Computed values

When HfPtVS6 in P312 (on the lattice of HfZrVS6) is calculated with r2SCAN+D3(BJ), the average nearest-neighbor distance ⟨d_NN⟩ is 2.422 angstrom and the average nearest-neighbor distance at the 6-coordinate Pt site is 2.415 angstrom. When MgZn5Se2Te4 in P3m1 (under biaxial strain of +2.4% in the (0001) plane) is calculated with PET-OMat-S (machine-learned potential), the energy relative to the unstrained structure is 8.687 meV per atom and the mean biaxial stress (tension positive) is 1.955 GPa. When ordered AlAs0.75Sb0.25 in I2_12_12_1 is calculated with MACE-MPA-0+D3(BJ) (machine-learned potential), the polycrystalline longitudinal elastic wave velocity v_l is 5.580 km s⁻¹, the S-wave velocity of the polycrystalline material is 2.848 km s⁻¹ and the Debye temperature Θ_D from the average sound velocity is 329.4 K. We ran HSE06+D3(BJ) on BNH2 in P4_32_12 (at 0.5 GPa) and found that its effective mass of electrons is 1.63 mₑ. We ran DFT-r2SCAN on CrAl3 in I4/mmm (remark: not the ground state) and found that its density of states within about 0.2 eV of the Fermi energy is 0.315 states/eV per atom, its spin polarization around the Fermi energy is -15.27 % and its highest spin moment of any atom is 2.832 μB. We ran DFT (LDA) on InAuSb in F-43m and found that its lowest optical phonon frequency at Γ (imaginary shown as negative) is 100.4 cm-1. When Mn9Cd3CN2 in P-3m1 is calculated with DFT-PBEsol, the density of states within about 0.4 eV of the Fermi energy is 0.957 states/eV per atom, the spin polarization around the Fermi energy is -15.48 % and the highest spin moment of any atom is 1.886 μB. We ran DFT-HSE06 on double perovskite NaLa2TaO6 (under biaxial strain of +2.4% in the (100) plane) and found that its theoretical band gap is 5.53 eV. We ran PET-OMat-S (machine-learned potential) on KAgCl3 in C2/c (remark: doubtful: it relaxed to a cell whose proportions differ from the given one's by over 8%) and found that its Voigt–Reuss–Hill shear modulus is 4.76 GPa, its Young's modulus E in the Hill approximation is 12.51 GPa, its energy per atom referenced to the R-3c structure is 1.73 meV per atom, its Poisson's ratio (Voigt–Reuss–Hill average) is 0.316, its polycrystalline longitudinal elastic wave velocity v_l is 2.554 km s⁻¹ and its S-wave velocity of the polycrystalline material is 1.325 km s⁻¹. We ran LDA (VWN) on ordered Ga0.75Al0.25Se0.75S0.25 in P3m1 and found that its theoretical smallest direct gap is 1.032 eV. We ran DFT-r2SCAN on SiO2 in P2_1 (strained +3% in shear between [100] and [010]) and found that its average nearest-neighbor distance ⟨d_NN⟩ is 1.607 angstrom, its minimum first-shell distance around O is 1.602 angstrom and its distance from O to its farthest first-shell neighbor is 1.615 angstrom. We ran rVV10 on C18H10F6 in P-1 (at 6 GPa) and found that its atomic volume is 8.2 Å³/atom. When C18H10F6 (P-1) at ambient pressure is measured, the volume is 10.45 Å³/atom (183 K, diffraction).